Simulation summary

| compound | space group | method | result | experiment |
|---|---|---|---|---|
| Ba<sub>4</sub>In<sub>3</sub>Ga | No. 25 | r2SCAN | mean Bader basin volume (Ba) 34.5 Å³; mean Bader basin volume (In) 46.7 Å³; mean Bader basin volume (Ga) 42.3 Å³ | - |
| Ti<sub>2</sub>MoAl<sub>3</sub> | No. 65 | r2SCAN | field gradient Vzz (Ti) 2.46 ×10²¹ V/m²; field gradient's asymmetry (Ti) 0.02; quadrupole coupling size (Ti) 14.7 MHz; highest NQR line (Ti) 3.15 MHz; field gradient Vzz (Mo) -0.63 ×10²¹ V/m²; field gradient's asymmetry (Mo) 0.03 | - |
| KAgS<sub>2</sub> | No. 15 | r2SCAN+rVV10 | hole mass (at 7° from c) 0.61 m_e; hole mass (along b) 0.83 m_e; hole mass (at 7° from the normal to the bc plane) 1.4 m_e | - |
| KEuGeS4 | P21 | r2SCAN+rVV10 | volume 25.6 Å³ per atom | volume 25.33 Å³/atom (167 K, diffraction) |
| Zr<sub>2</sub>V<sub>4</sub>Zn<sub>3</sub>N<sub>3</sub> | No. 15 | r2SCAN | shear modulus 119 GPa; Young's modulus 293 GPa; Poisson ratio 0.23; density 6.91 g/cm³; hydrostatic bulk modulus 179 GPa; universal anisotropy index 0.03 | - |
| Fe<sub>3</sub>IrP<sub>2</sub> | No. 26 | r2SCAN | log moment slope with log volume 1.44; hydrostatic bulk modulus 221 GPa | - |
| hexagonal Na<sub>3</sub>Sb | No. 194 | r2SCAN+rVV10 | bulk over shear modulus 1.51; longitudinal sound speed 3.86 km/s; transverse sound speed 2.29 km/s; mean sound speed 2.54 km/s; Debye temperature 246 K; minimum lattice thermal conductivity 0.50 W/(m K) | - |
| Na<sub>3</sub>USn<sub>2</sub>Se<sub>6</sub> | No. 12 | r2SCAN+rVV10 | sizes of spin moments (with spin-orbit coupling, U) 1.26 μB | - |